## GeZrO3 (space group Amm2), in the unit cell of GeSnO3
PBE results
mean nearest-neighbor separation: 1.950 Å
average of the 6 shortest interatomic distances from the Zr site: 2.095 Å

## 15R-SiC (space group R3m)
PBEsol results
cell volume per atom: 10.6 Å3/atom
observed: SiC (P3m1): volume 10.35 Å³/atom (diffraction)

## Pb2SrIrO6 (space group Fm-3m), at 9 GPa
LDA results
density of states within about 0.2 eV of the Fermi energy: 0.511 states/eV per atom

## CdZnTe2 (space group P-4m2), biaxial ε∥ = -1%, (001) plane
HSE06@PBE results
theoretical Eg (direct): 1.461 eV